1. anatase-type ZrO2 (I41/amd): DFT-LDA (remark: doubtful: it includes the strain energy of another functional's geometry) formation energy -3.8 eV/atom [measured: ZrO2 (phase not stated): formation enthalpy -1100.6 kJ/mol, or -3.8023 eV/atom (298 K)]
2. CdSbO2F (P2_1/m), -2% uniaxial strain along [010]: SevenNet-l3i5+D3(BJ) (machine-learned potential) volume 16 Å³/atom
3. Sc4WMn5 (P4/mmm), spins alternating (110) planes: DFT (PBEsol) magnetic moment 0.0 μB/atom
4. C28H22O2S4 (P2_1/c), at 4 GPa: DD-r2SCANH theoretical smallest direct gap 2.063 eV
5. Ba2IrPtO6 (P-3m1): r2SCAN meta-GGA formation energy -1.7 eV/atom
6. CaSn2S3 (P-3m1): DFT (PBEsol) (remark: without LO-TO splitting) highest zone-center phonon 255 cm-1
7. Li2NbVTe4 (P-6m2): r2SCAN meta-GGA bulk modulus 52 GPa
8. Fe3GaZn2 (P4/mmm): DFT (PBEsol) formation energy 0.0 eV/atom
9. CdSnO2 (Pmm2), at 8 GPa: r2SCAN meta-GGA (remark: doubtful) hole mass (harmonic mean over directions) 0.397 m_e
10. BaLuCuAlO5 (P4mm), on the lattice of BaLuCuFeO5: r2SCAN meta-GGA mean distance to the nearest neighbour 2.044 Å, mean distance from the Al site to its 5 nearest neighbours 1.936 Å
11. cinnabar-type HgSe (P3221), at 2 GPa: rev-vdW-DF2 volume 25 Å³/atom [measured: HgSe (F-43m) at ambient pressure: volume 28.07 Å³/atom (diffraction)]
12. Be2CuScTe4 (Ama2): SevenNet-0+D3(BJ) (machine-learned potential) bulk modulus 48 GPa
13. Sr2Fe2BiAsN (Cm): r2SCAN meta-GGA (remark: doubtful: it includes the strain energy of another functional's geometry) formation energy -0.6 eV/atom
14. Sr3WS6 (C2/m): DFT (PBEsol) (remark: doubtful: the gap is so narrow that the bands may be inverted) electron effective mass 0.35 m_e
15. CoFe8Ni3 (P2/m), on the lattice of CoFe8Pt3: HSEsol density of states within about 0.4 eV of the Fermi level 0.358 states/eV per atom, spin polarisation near the Fermi level -34.64 %, largest spin moment on one atom 3.424 μB
16. Ti3GaN2 (P6_3/mmc), at 2.5 GPa: HSE06 hybrid DFT volume 11 Å³/atom